Calculations on the (11-20) facet of manganese antimonide (P6<sub>3</sub>/mmc, No. 194) (4.0 Å thick film) with r2SCAN yield a magnetic moment of 1.69 μB per atom.
With r2SCAN+rVV10, we obtain for a neutral O vacancy (site 2 of 8) in ordered Zr<sub>0.25</sub>Ti<sub>0.75</sub>O<sub>2</sub> (Pm, No. 6) (24-atom supercell, referenced to the pure elements) (remark: doubtful: it includes the strain energy of another functional's geometry) a formation energy of 6.38 eV.
With PBE, we obtain for Na4Br3Cl (Pm-3m) a density of 2.900 g/cm³, a mean distance to the nearest neighbour of 2.973 Å, a lattice constant a of 5.946 Å, a mean distance from Cl to its 6 nearest neighbours of 2.973 Å and a mean distance from Br to its 6 nearest neighbours of 2.973 Å.
Calculations on a Cl-on-Br substitution in indium(I) bromide (Cmcm, No. 63) (site fraction 1/12) with PET-OMat-S (machine-learned potential) (remark: doubtful: it includes the strain energy of another functional's geometry) yield a substitution energy of -0.34 eV.
With PBE, we obtain for NbNiSi (P4<sub>2</sub>/mmc, No. 131) a bulk modulus of 159 GPa.
Calculations on Ba2ReGeO6 (P-3m1) with PBEsol yield a density of 7.080 g/cm³, a lattice constant a of 5.719 Å, a lattice constant c of 5.213 Å, a mean distance from Re to its 6 nearest neighbours of 2.030 Å and a mean distance from Ge to its 6 nearest neighbours of 1.931 Å.
Calculations on the (100) facet of orthorhombic osmium diboride (Pmmn, No. 59) (7.2 Å thick film) with PBE yield a density of states within about 0.2 eV of the Fermi level of 0.293 states/eV per atom.
With r2SCAN, we obtain for Re<sub>36</sub>SeN<sub>11</sub> (R32, No. 155) a density of states within about 0.4 eV of the Fermi level of 0.413 states/eV per atom.
With PBE0@PBE, we obtain for the (010) facet of SrSnS<sub>3</sub> (Pnma, No. 62) (3.9 Å thick film) a calculated band gap of 4.49 eV.
With HSE06@PBE, we obtain for the (0001) facet of beta-silicon nitride (7.3 Å thick film) an ionization energy of 6.69 eV.
Calculations on ordered Hf<sub>0.5</sub>Ti<sub>0.5</sub>O<sub>2</sub> (I4<sub>1</sub>/amd, No. 141) with PBEsol (remark: doubtful: it includes the strain energy of another functional's geometry) yield a formation energy of -3.22 eV per atom. In experiments on HfTiO4 (orthorhombic alpha-PbO2 type, disordered, Pbcn), the formation enthalpy is -2034 kJ/mol (powder, 298 K, oxide-melt solution calorimetry with tabulated oxide enthalpies).
Calculations on ordered HfSnS<sub>2.5</sub>SeTe<sub>0.5</sub> (P1, No. 1) with PBE yield a mean distance from Hf to its 6 nearest neighbours of 2.665 Å.